Simulation summary

crystal & space group & case & method & remark & net magnetic moment μ [μB/atom] & observed \\
\hline
CrSb$_2$ & Pnnm, orthorhombic & - & TPSS & not the ground state & 0.7 & CrSb2 (I4/mcm): saturation moment per atom 0.4 μB (saturation moment) \\
Sr$_2$ZrRuO$_6$ & P4/mmm, tetragonal & 4 GPa & RPBE & doubtful & 0.2 & - \\
CrNbO$_4$ & Cmmm, orthorhombic & ferromagnetically ordered & r2SCAN & - & 0.5 & - \\
CdMnSeTe & P3m1, trigonal & using the CdZnSeTe cell parameters & PBEsol & - & 1.2 & - \\